{"formula": "tetragonal ZnMg₄O₅", "sg": "I4/m", "case": "-2% (001) biaxial strain", "xc": "PBEsol", "strain energy [meV atom⁻¹]": 8.352, "mean in-plane stress (negative in compression) [GPa]": -7.253}
{"formula": "Ge", "sg": "P43212", "xc": "Tersoff (force field)", "volume per atom [A^3/atom]": 21.8, "experiment": "volume = 20.45 Å³/atom (diffraction)"}
{"formula": "trigonal SbBN₂", "sg": "P3m1", "xc": "rev-vdW-DF2", "calculated density [g/cm^3]": 4.954, "average distance from each atom to its closest neighbor [angstrom]": 1.847, "lattice parameter along the a axis [angstrom]": 2.859, "avg. 1NN shell distance (Sb site) [angstrom]": 2.160}
{"formula": "zinc blende SiGe", "case": "+2.4% (110) biaxial strain", "xc": "PBE", "volume per atom [A^3/atom]": 22.9}
{"formula": "SiGeC14", "sg": "Imm2", "xc": "PBE", "computed smallest direct gap [eV]": 1.546}
{"formula": "cubic In₄SbAs₃", "sg": "P4̄3m", "xc": "PET-OMAD-S (machine-learned potential)", "volume per atom [A^3/atom]": 29.8}
{"formula": "tetragonal Zr₂PbBaO₆", "sg": "P4/mmm", "case": "[110] axis strained uniaxially by -3%", "xc": "PBEsol", "lattice parameter along the a axis [angstrom]": 4.133, "unit-cell edge length c [angstrom]": 8.372, "calculated density [g/cm^3]": 7.240, "average distance from each atom to its closest neighbor [angstrom]": 2.230, "distance from lead to the closest atom in its first coordination shell [angstrom]": 2.859, "longest Pb bond length in the first coordination shell [angstrom]": 2.985}
{"formula": "rhombohedral Ni₂PdFe", "sg": "R3m", "case": "[0001] axis strained uniaxially by -2%", "xc": "EAM (force field)", "strain energy [meV atom⁻¹]": 3.361, "uniaxial stress (tension positive) [GPa]": -4.422}
{"formula": "trigonal Hg₄SSe₃", "sg": "P3m1", "xc": "Stillinger-Weber (force field)", "Hill shear modulus [GPa]": 20.01, "modulus of elasticity (Hill average) [GPa]": 53.58, "C11 [GPa]": 83.81, "C12 [GPa]": 43.51, "C13 [GPa]": 39.16, "C33 [GPa]": 87.49}
{"formula": "orthorhombic Ta₃TiC₄", "sg": "Pmmm", "xc": "PBE", "calculated density [g/cm^3]": 12.09, "average distance from each atom to its closest neighbor [angstrom]": 2.209, "lattice parameter along the a axis [angstrom]": 3.144, "lattice parameter b [angstrom]": 4.438, "unit-cell edge length c [angstrom]": 6.285, "mean Ti-site bond distance (CN = 6) [angstrom]": 2.212}
{"formula": "monoclinic V₂TiHfSi₄", "sg": "Pm", "xc": "PET-OMat-S (machine-learned potential)", "bulk elastic modulus [GPa]": 157}
{"formula": "vacancy-ordered double perovskite PtK₂Br₆", "sg": "Fm3̄m", "case": "-1.5% (001) biaxial strain", "xc": "LDA", "volume per atom [A^3/atom]": 27.3, "experiment": "unstrained PtK2Br6 (Fm-3m): volume = 30.80 Å³/atom (diffraction)"}
{"formula": "hexagonal SiSn", "sg": "P6₃mc", "case": "+0.5% (0001) biaxial strain", "xc": "LDA", "volume per atom [A^3/atom]": 26.4}
{"formula": "Au3CuSn4", "sg": "C2/m", "case": "-1% biaxial strain in the (001) plane", "xc": "PBE", "volume per atom [A^3/atom]": 22.5}
{"formula": "trigonal ScLaO₃", "sg": "P3m1", "xc": "PBE", "calculated density [g/cm^3]": 5.431, "average distance from each atom to its closest neighbor [angstrom]": 2.197, "lattice parameter along the a axis [angstrom]": 3.711, "unit-cell edge length c [angstrom]": 5.945, "mean La-site bond distance (CN = 7) [angstrom]": 2.481, "experiment": "ScLaO3 (perovskite, Pnma): density = 5.786 g/cm³ (from unit-cell volume)"}
{"formula": "YSc4N5", "sg": "R-3m", "xc": "PET-MAD-S 1.6 (machine-learned potential)", "formation energy [eV atom⁻¹]": -2.14}